How well do first-principles methods describe half-Heusler LiAlGe?

Volume: calculated: DFT-r2SCAN 17.72 Å³/atom; optB88-vdW 18.42 Å³/atom; DFT (LDA) 17.22 Å³/atom; OFR2 17.49 Å³/atom; DFT-HSE06 17.75 Å³/atom; vdW-DF-cx 18.27 Å³/atom; DFT-PBEsol 17.61 Å³/atom; DFT-PBE 18.13 Å³/atom; r²SCAN+D3(BJ) 17.54 Å³/atom; SCAN 17.79 Å³/atom; PET-MAD-S 1.6 (machine-learned potential) 17.75 Å³/atom; revTPSS 17.76 Å³/atom; AM05 17.89 Å³/atom; PET-OMAD-S (machine-learned potential) 17.61 Å³/atom | expt.: 17.81 Å³/atom (293 K, diffraction)
Lattice constant a: calculated: DFT-r2SCAN 5.961 Å; DFT-PBEsol 5.956 Å | expt.: 5.98 Å (cubic, X-ray diffraction); 5.977 Å (MgAgAs type); 5.978 Å (293 K, diffraction)